Calculated properties

MACE-MPA-0 (machine-learned potential) gives In₄Au (space group Ccce, #68) (-1.5% biaxial strain in the (001) plane) an average volume per atom of 25.4 Å3/atom. SevenNet-l3i5 (machine-learned potential) predicts that AuCu2Sn (space group Ama2) (remark: doubtful: it relaxed to a cell whose proportions differ from the given one's by over 8%) has an average volume per atom of 16.8 Å3/atom. optB88-vdW predicts that MoW₂Si₆ (space group C222, #21) (-1% uniaxial strain along [001]) has an average volume per atom of 13.7 Å3/atom. DFT (PBE) gives Ta₂H (space group C2/m, #12) an average volume per atom of 12.9 Å3/atom. DFT (PBE) predicts that GaInSb₂ (space group R3̄m, #166) has an average volume per atom of 26.5 Å3/atom. PET-OMAD-S+D3(BJ) (machine-learned potential) predicts that epsilon-InSe (-1.6% biaxial strain in the (0001) plane) has an average volume per atom of 26.7 Å3/atom. rev-vdW-DF2 predicts that zincblende SiC has an average volume per atom of 10.4 Å3/atom. When SiC (F-43m) is measured, the volume is 10.35 Å³/atom (diffraction). GFN1-xTB (tight binding) predicts that GaN (space group P6̄m2, #187) (at 10 GPa) has an average volume per atom of 10.8 Å3/atom. When GaN (P63mc) at ambient pressure is measured, the volume is 11.52 Å³/atom (diffraction).